GGA-PBEsol gives tetrataenite (NiFe) (under biaxial strain of +1% in the (001) plane) a net spin moment of 1.60 μB/atom. As measured, unstrained Fe0.5Ni0.5 (alloy, Fm-3m) has a saturation moment per atom of 1.69 μB (experimental value quoted from Swartzendruber et al.).

r²SCAN gives TaAl5 (P6322) an E_f of -0.19 eV per atom.

GGA-PBE predicts that muriate of potash (KCl) (remark: without LO-TO splitting) has a highest optical phonon frequency at Γ of 126 cm⁻¹. When it is measured, the highest zone-centre phonon is 145.4 cm⁻¹.

rSCAN predicts that LiFeNb2O6 (Pmm2) (pressurized to 8 GPa) has a mean density of states in a window of roughly ±0.2 eV centred on EF of 0.206 states/eV per atom, a spin polarisation near the Fermi level of -69.70 % and a maximum local spin moment of 3.383 Bohr magnetons.

MACE-MPA-0 (machine-learned potential) gives YGaAl2O6 (R32) (R3-ordered, unlike-pair fraction 75%) a K0 of 188 GPa.

AM05 predicts that Ta3GeSi5 (Cm) has an E_f of -0.50 eV per atom.

r²SCAN gives ZrMoN2 (P-3m1) (uniaxial strain ε = -2% along [1-100]) a mean density of states in a window of roughly ±0.2 eV centred on EF of 0.294 states/eV per atom and an average Fermi velocity of 3.600 10⁵ m/s.

PET-OMAD-S (machine-learned potential) predicts that WAs2 (C2/m) has an E_f of -0.11 eV per atom.

GGA-PBE predicts that LaPd2Ga3 (P6/mmm) (under biaxial strain of -1.2% in the (10-10) plane) has a mean density of states in a window of roughly ±0.2 eV centred on EF of 0.416 states/eV per atom, an energy relative to the unstrained structure of 3.362 meV atom⁻¹ and a direction-averaged in-plane stress σip (positive for tension) of -2.346 GPa.

PET-MAD-S 1.6 (machine-learned potential) gives Li2InPb (Fm-3m) (under biaxial strain of +3% in the (001) plane) an energy relative to the unstrained structure of 4.145 meV atom⁻¹ and a direction-averaged in-plane stress σip (positive for tension) of 1.092 GPa.

HSEsol gives CsLiMn3O6 (C2) a maximum local spin moment of 3.687 Bohr magnetons.

GGA-PBEsol gives Zr3Si3N8 (R3) ((0001) biaxial strain, ε∥ = +2.4%, ε⊥ = 0) an energy relative to the unstrained structure of 13.65 meV atom⁻¹ and a direction-averaged in-plane stress σip (positive for tension) of 7.298 GPa.

GGA-PBEsol gives L12 Pt3Ag (Pm-3m) ((110) biaxial strain, ε∥ = +1.5%, ε⊥ = 0) a mean nearest-neighbour distance of 2.786 Å, a shortest Ag–neighbor distance in the first coordination shell of 2.786 Å and a d_max from Ag to its first coordination shell of 2.827 Å.

PET-OMat-S (machine-learned potential) gives ω-Nb (P6/mmm) a lowest Γ-point phonon frequency excluding acoustic modes (imaginary reported as negative) of -169.5 cm⁻¹.

Stillinger-Weber (force field) gives Zn3STe2 (P3m1) a Voigt–Reuss–Hill shear modulus of 31.94 GPa, a Young's modulus E in the Hill approximation of 84.91 GPa, a C11 of 147.5 GPa, a C12 of 72.37 GPa, a C13 of 51.72 GPa and a C33 of 112.0 GPa.

r2SCAN+rVV10 gives Ga3PSb2 (Imm2) (under biaxial strain of -3.6% in the (010) plane) a calculated electronic band gap of 0.19 eV.